First-principles data

tetragonal ZrTaCN [P4/mmm], +0.8% uniaxial strain along [001] by DFT (r2SCAN) => volume per atom 11.7 Å^3/atom
trigonal Ta2HfNbCo6Ge2 [P3m1] by MACE-MPA-0 (machine-learned potential) => K0 199 GPa
trigonal Sn2GeC [P3m1] by DFT (PBE) (remark: doubtful: it includes the strain energy of another functional's geometry) => formation energy 0.66 eV per atom
AuHO [Aem2], -2.4% biaxial strain in the (100) plane by CHGNet 0.3.0+D3(BJ) (machine-learned potential) => energy difference ΔE with respect to the unstrained lattice 4.036 meV per atom, average in-plane stress (tensile positive) -2.334 GPa
orthorhombic Co-Fe compound CoFe [Cmmm] by DFT (PBE) => density ρ 8.366 g/cm^3, nearest-neighbor distance averaged over all atoms 2.447 Å, a-axis length 2.825 Å, unit-cell edge length b 4.035 Å, unit-cell edge length c 3.997 Å, shortest Co–X distance (X any atom) 2.447 Å; vs measured: CoFe (wairauite, Pm-3m): density = 8.2 g/cm³
hexagonal Co-Ag compound CoAg [P-6m2], -1% uniaxial strain along [11-20] by MACE-MPA-0 (machine-learned potential) => energy difference ΔE with respect to the unstrained lattice 0.718 meV per atom, uniaxial stress σ (positive in tension) -1.598 GPa
MoSi2-type Hf2Cu, +2.4% uniaxial strain along [001] by DFT (PBEsol) => a-axis length 3.109 Å, unit-cell edge length c 11.27 Å, density ρ 12.82 g/cm^3, nearest-neighbor distance averaged over all atoms 2.817 Å, minimum distance from Cu to its nearest neighbors 2.817 Å, first-shell Cu bond distance (max.) 3.109 Å; vs measured: unstrained Hf2Cu (I4/mmm): a = 3.17, c = 11.133 Å (diffraction)
Pd5CuSn2 [Pmm2] by DFT (PBEsol) => computed energy gap 0.00 eV
orthorhombic Ti-Ni-Al compound Ti3Ni2Al4 [C222], on the lattice of W3Ni2Al4 by DFT (PBEsol) => D(E) averaged from about 0.2 eV below to about 0.2 eV above EF 0.968 states/eV per atom
rhombohedral Cd2PI [R3m], -0.5% biaxial strain in the (0001) plane by DFT (LDA) => frequency of the lowest Γ-point optical mode (negative values denote imaginary frequencies) 30.32 cm-1
orthorhombic hafnium tin oxide (HfSnO4) [Cmmm] by LAK (remark: doubtful: it includes the strain energy of another functional's geometry) => energy difference ΔE with respect to the R-3m phase -200.4 meV per atom
gallium selenide, atomically thin sheet by PET-OMAD-S (machine-learned potential) => formation energy -0.55 eV per atom
orthorhombic zirconium tungsten silicide (ZrWSi) [Ima2] by RPBE => volume per atom 17.0 Å^3/atom
monoclinic Al3PAs2 [Cm] by PET-OMat-S (machine-learned potential) => K0 72 GPa
monoclinic tungsten(VI) oxide [P2_1/c], -1.6% uniaxial strain along [001] by HSE06@PBE (remark: doubtful: the cells may differ in a second way, such as a distortion that only some of them made, so their differences needn't come from the stated change) => computed energy gap 2.99 eV; vs measured: WO3 (P21/c): band gap = 2.8 eV (n-type)
orthorhombic hafnium tantalum vanadium silicide (HfTa2VSi4) [Pmm2] by DFT (PBE) => volume per atom 15.9 Å^3/atom
indium phosphide, -3% biaxial strain in the (001) plane by GW (G0W0 from PBE) => computed energy gap 0.99 eV; vs measured: unstrained InP (sphalerite, F-43m): band gap = 1.35 eV (at Γ)
CaMnO3 [I4/mcm] by DFT (PBE) => volume per atom 10.5 Å^3/atom
indium nitride by DFT (PBEsol) => volume per atom 15.5 Å^3/atom; vs measured: volume = 15.39 Å³/atom (diffraction)
trigonal Mg2Cd2Se3Te [P3m1] by PBE+D3(BJ) => computed energy gap 1.00 eV
rhombohedral PbTiCSe [R3m], -1.5% biaxial strain in the (0001) plane by rev-vdW-DF2 => computed energy gap 0.44 eV
WMoO6 [P4mm] by DFT (PBE) (remark: doubtful) => frequency of the lowest Γ-point optical mode (negative values denote imaginary frequencies) -364.8 cm-1
Sc2AlP3 [P-6m2] by DFT (LDA) => volume per atom 17.4 Å^3/atom
cubic titanium osmium telluride (TiOsTe) [F-43m] by MACE-MPA-0 (machine-learned potential) => GH 51.85 GPa, isotropic Young's modulus in the Voigt–Reuss–Hill (VRH) scheme 142.4 GPa, C11 248.5 GPa, C12 155.7 GPa, C44 55.85 GPa, Poisson's ratio (Voigt–Reuss–Hill average) 0.373